First-principles data

With r²SCAN, we obtain for trigonal potassium iron oxide (K₂Fe₄O₇) in P3̄1m a volume of 12 Å³ per atom.
Calculations on triclinic lanthanum nickel antimonide (La₈Ni₂Sb₅) in P1 (no spin) with r²SCAN yield a volume of 31 Å³ per atom.
Calculations on tetragonal silver iron iodide (AgFeI₄) in I4̄2m with r2SCAN+rVV10 yield a volume of 37 Å³ per atom.
Calculations on tetragonal potassium silver manganese chloride (K₂AgMnCl₆) in I4/m with r2SCAN+U yield a volume of 25 Å³ per atom.
With r²SCAN, we obtain for rhombohedral cesium hafnium tungsten oxide (Cs₂HfW₃O₁₂) in R3̄m a volume of 16 Å³ per atom.
With LDA, we obtain for Ba3Sn8 in P-3m1 a volume of 35 Å³ per atom.
Calculations on cubic cesium protactinium tantalum oxide (Cs₂PaTaO₆) in Fm3̄m with r²SCAN yield a volume of 16 Å³ per atom.
With r²SCAN, we obtain for tetragonal chromium gallium germanide (Cr₅GaGe₂) in I4/mcm a volume of 15 Å³ per atom.
Calculations on orthorhombic SrNi intermetallic in Cmcm with r²SCAN yield a volume of 26 Å³ per atom.
Calculations on tetragonal cesium strontium chloride (CsSr₂Cl₅) in I4̄m2 with r2SCAN+rVV10 yield a volume of 36 Å³ per atom.
As measured, MoO2 (P21/c) has a volume of 10.83 Å³/atom (diffraction). Calculations on tugarinovite (molybdenum(IV) oxide) with r2SCAN+rVV10 yield a volume of 11 Å³ per atom.
Calculations on triclinic nickel cobalt vanadium oxide (NiCoV₂O₆) in P1 with r2SCAN+rVV10 yield a volume of 10 Å³ per atom.
With r2SCAN+rVV10, we obtain for triclinic tungsten sulfide (W₃S₁₆) in P1 a volume of 23 Å³ per atom.
Calculations on GdFeNi4 in P-6m2 with r²SCAN yield a volume of 14 Å³ per atom.
With r2SCANh, we obtain for Ra2LaBiO6 in R3 a volume of 19 Å³ per atom.
Calculations on monoclinic dithionitronium hexafluoroarsenate ((NS₂)(AsF₆)) in C2/m with r2SCAN+D4 yield a volume of 15 Å³ per atom.